{"formula": "cubic CaAuBi", "xc": "r2SCAN", "unit-cell parameter a [Å]": 6.908, "D_calc [g/cc]": 8.988, "average nearest-neighbor distance [Å]": 2.991, "minimum interatomic distance [Å]": 2.991, "experiment": "a = 6.851 Å (diffraction)"}
{"formula": "Mg4Zn3", "sg": "P63/m, No. 176", "xc": "r2SCAN", "unit-cell parameter a [Å]": 7.962, "unit-cell parameter c [Å]": 4.618, "D_calc [g/cc]": 3.843, "average nearest-neighbor distance [Å]": 2.779, "minimum interatomic distance [Å]": 2.755}
{"formula": "Na (sodium)", "sg": "Im-3m, No. 229", "xc": "PBEsol", "unit-cell parameter a [Å]": 4.171, "D_calc [g/cc]": 1.052, "average nearest-neighbor distance [Å]": 3.612, "average distance between Na and its 8 nearest neighbours [Å]": 3.612, "experiment": "a = 4.24 Å (bcc), density = 0.971 g/cm³ (cubic, 298 K)"}
{"formula": "ordered GaAs0.5Sb0.5", "sg": "P1, No. 1", "case": "Te at the Sb position (Te_Sb) (site 3 of 4), 1 in every 8 substituted", "xc": "r2SCAN", "unit-cell parameter a [Å]": 4.207, "cell parameter along the b axis [Å]": 7.244, "unit-cell parameter c [Å]": 14.47, "average of the 4 shortest interatomic distances from the doping site [Å]": 2.749, "change in average atomic volume [%]": 1.380}
{"formula": "C14 Laves phase TaCo2", "case": "Sc at the Ta position (Sc_Ta), 1 in every 12 substituted", "xc": "r2SCAN", "unit-cell parameter a [Å]": 4.788, "unit-cell parameter c [Å]": 7.790, "average of the 16 shortest interatomic distances from the doping site [Å]": 2.846, "change in average atomic volume [%]": 0.498}
{"formula": "Au4Ga3", "sg": "Fmm2, No. 42", "xc": "r2SCAN", "unit-cell parameter a [Å]": 4.213, "cell parameter along the b axis [Å]": 4.220, "unit-cell parameter c [Å]": 27.46, "D_calc [g/cc]": 13.57, "average nearest-neighbor distance [Å]": 2.821, "average distance between Au and its 12 nearest neighbours [Å]": 2.914}
{"formula": "AgAlTe2", "sg": "I-42d", "case": "Sn substituting for Ag, 1 in 8", "xc": "r2SCAN", "unit-cell parameter a [Å]": 6.511, "unit-cell parameter c [Å]": 11.91, "average of the 4 shortest interatomic distances from the doping site [Å]": 3.055, "change in average atomic volume [%]": 2.679}
{"formula": "InAl5Sb6", "sg": "P3m1, No. 156", "case": "Sn at the In position (Sn_In), 1 in every 4 substituted", "xc": "r2SCAN", "unit-cell parameter a [Å]": 4.410, "unit-cell parameter c [Å]": 21.73, "average of the 4 shortest interatomic distances from the doping site [Å]": 2.869, "change in average atomic volume [%]": 0.421}
{"formula": "CsGdS2", "sg": "P63/mmc", "xc": "PBEsol", "unit-cell parameter a [Å]": 4.079, "unit-cell parameter c [Å]": 15.82, "experiment": "a = 4.111 Å"}
{"formula": "Ca2Ni3GaSi4", "sg": "C222, No. 21", "case": "Co at the Ni position (Co_Ni) (4-fold site), 1 in every 9 substituted", "xc": "r2SCAN", "unit-cell parameter a [Å]": 5.598, "cell parameter along the b axis [Å]": 5.577, "unit-cell parameter c [Å]": 9.916, "average of the 4 shortest interatomic distances from the doping site [Å]": 2.406, "change in average atomic volume [%]": -0.215}
{"formula": "SrTeO3", "sg": "P21/c", "xc": "HSE06", "unit-cell parameter a [Å]": 6.839, "cell parameter along the b axis [Å]": 7.246, "unit-cell parameter c [Å]": 8.701, "experiment": "a = 6.776, b = 7.219, c = 8.677 Å (293 K, powder X-ray diffraction, on the paper's own axes)"}
{"formula": "L12 ScGa3", "case": "Cd at the Ga position (Cd_Ga), 1 in every 24 substituted", "xc": "r2SCAN", "unit-cell parameter a [Å]": 4.088, "average of the 12 shortest interatomic distances from the doping site [Å]": 2.926, "change in average atomic volume [%]": 0.721}
{"formula": "MgCr2Te4", "sg": "I41/amd, No. 141", "case": "Co at the Cr position (Co_Cr), 1 in every 8 substituted", "xc": "PBEsol", "unit-cell parameter a [Å]": 8.077, "unit-cell parameter c [Å]": 11.39, "average of the 6 shortest interatomic distances from the doping site [Å]": 2.584, "change in average atomic volume [%]": -1.500}
{"formula": "Cu2InGaS4", "sg": "I-42m", "xc": "r2SCAN", "unit-cell parameter a [Å]": 5.425, "unit-cell parameter c [Å]": 10.78}
{"formula": "Co3Ni3Cu4", "sg": "P3m1, No. 156", "case": "Zn at the Ni position (Zn_Ni) (next to 6 Co and 6 Ni), 11.1% Zn doping", "xc": "r2SCAN", "unit-cell parameter a [Å]": 2.487, "unit-cell parameter c [Å]": 20.55, "average of the 12 shortest interatomic distances from the doping site [Å]": 2.510, "change in average atomic volume [%]": 0.845}
{"formula": "TiNb2N3", "sg": "P-6m2, No. 187", "case": "P at the N position (P_N) (next to 6 Nb), 1 in every 12 substituted", "xc": "r2SCAN", "unit-cell parameter a [Å]": 2.979, "unit-cell parameter c [Å]": 8.548, "average of the 6 shortest interatomic distances from the doping site [Å]": 2.349, "change in average atomic volume [%]": 4.468}
{"formula": "cubic double perovskite strontium aluminum tantalate", "case": "Cu at the Ta position (Cu_Ta), 14.3% Cu doping", "xc": "HSE06", "unit-cell parameter a [Å]": 7.757, "average of the 6 shortest interatomic distances from the doping site [Å]": 1.883, "change in average atomic volume [%]": -0.862}
{"formula": "Ga3AlAs2Sb2", "sg": "Cmm2", "case": "B substituting for Al, 1 in 4", "xc": "r2SCAN", "unit-cell parameter a [Å]": 8.280, "cell parameter along the b axis [Å]": 8.267, "unit-cell parameter c [Å]": 5.858, "average of the 4 shortest interatomic distances from the doping site [Å]": 2.256, "change in average atomic volume [%]": -2.913}
{"formula": "Mg3Cd2HgTe6", "sg": "P3m1, No. 156", "case": "Li at the Hg position (Li_Hg), 1 in every 4 substituted", "xc": "r2SCAN", "unit-cell parameter a [Å]": 4.588, "unit-cell parameter c [Å]": 22.58, "average of the 4 shortest interatomic distances from the doping site [Å]": 2.752, "change in average atomic volume [%]": -0.752}
{"formula": "AgCu2TiS4", "sg": "I-42m, No. 121", "xc": "r2SCAN", "unit-cell parameter a [Å]": 5.413, "unit-cell parameter c [Å]": 10.76}
{"formula": "Nb3Ru", "sg": "Pm-3n, No. 223", "xc": "r2SCAN", "unit-cell parameter a [Å]": 5.142}
{"formula": "Co2Pd3Ni3", "sg": "Cm, No. 8", "case": "Al at the Pd position (Al_Pd) (next to 4 Co, 5 Ni and 3 Pd), 1 in every 9 substituted", "xc": "PBEsol", "unit-cell parameter a [Å]": 11.02, "cell parameter along the b axis [Å]": 2.595, "unit-cell parameter c [Å]": 8.589, "average of the 12 shortest interatomic distances from the doping site [Å]": 2.560, "change in average atomic volume [%]": -0.801}
{"formula": "Pd3Ni3Ge2Si", "sg": "P31m, No. 157", "xc": "r2SCAN", "unit-cell parameter a [Å]": 6.212, "unit-cell parameter c [Å]": 3.514}
{"formula": "NiAl8", "sg": "I4/mmm", "case": "Sn substituting for Al (next to 11 Al and 1 Ni), 1 in 24", "xc": "r2SCAN", "unit-cell parameter a [Å]": 8.397, "unit-cell parameter c [Å]": 3.925, "average of the 12 shortest interatomic distances from the doping site [Å]": 2.878, "change in average atomic volume [%]": 2.470}
{"formula": "Yb3InC", "sg": "Pm-3m, No. 221", "case": "Mg at the In position (Mg_In), 1 in every 8 substituted", "xc": "r2SCAN", "remark": "doubtful", "unit-cell parameter a [Å]": 4.895, "average of the 12 shortest interatomic distances from the doping site [Å]": 3.529}
{"formula": "Ba2CN2BrI", "sg": "Cm, No. 8", "xc": "PBEsol", "unit-cell parameter a [Å]": 10.39, "cell parameter along the b axis [Å]": 4.651, "unit-cell parameter c [Å]": 8.065}
{"formula": "Ba7F12Cl2", "sg": "P-6, No. 174", "xc": "r2SCAN", "unit-cell parameter a [Å]": 10.64, "unit-cell parameter c [Å]": 4.167, "experiment": "a = 10.635, c = 4.175 Å (single crystal, 294 K, single-crystal X-ray diffraction)"}
{"formula": "Y4AgZn", "sg": "P4/mmm, No. 123", "xc": "r2SCAN", "unit-cell parameter a [Å]": 3.577, "unit-cell parameter c [Å]": 12.66, "D_calc [g/cc]": 5.421, "average nearest-neighbor distance [Å]": 3.096, "minimum interatomic distance [Å]": 3.064}
{"formula": "WTe2 (tungsten ditelluride)", "case": "2D slab", "xc": "r2SCAN", "unit-cell parameter a [Å]": 3.561, "average nearest-neighbor distance [Å]": 2.729, "vertical height h between the lowest and highest atoms [Å]": 3.588, "average distance between W and its 6 nearest neighbours [Å]": 2.729}
{"formula": "FeCo5", "sg": "P4/mmm, No. 123", "xc": "PBEsol", "unit-cell parameter a [Å]": 2.455, "unit-cell parameter c [Å]": 10.51, "D_calc [g/cc]": 9.190, "average nearest-neighbor distance [Å]": 2.438, "minimum interatomic distance [Å]": 2.430}
{"formula": "V2IrC", "sg": "P63/mmc, No. 194", "xc": "r2SCAN", "unit-cell parameter a [Å]": 2.840, "unit-cell parameter c [Å]": 13.04}
{"formula": "Sc4CNO2", "sg": "I4/mmm, No. 139", "case": "Zr at the Sc position (Zr_Sc) (next to 1 C, 1 N and 4 O), 1 in every 16 substituted", "xc": "r2SCAN", "unit-cell parameter a [Å]": 4.528, "unit-cell parameter c [Å]": 8.985, "average of the 6 shortest interatomic distances from the doping site [Å]": 2.280, "change in average atomic volume [%]": 0.436}